Simulation summary

In experiments on Ga0.25Al0.75N (alloy, wurtzite, P63mc), the band gap is 5.25 eV (film, 300 K, deep-UV photoluminescence). At the hybrid DFT (HSE06) level, ordered Ga0.25Al0.75N (I-42m) shows a calculated band gap Eg of 4.61 eV.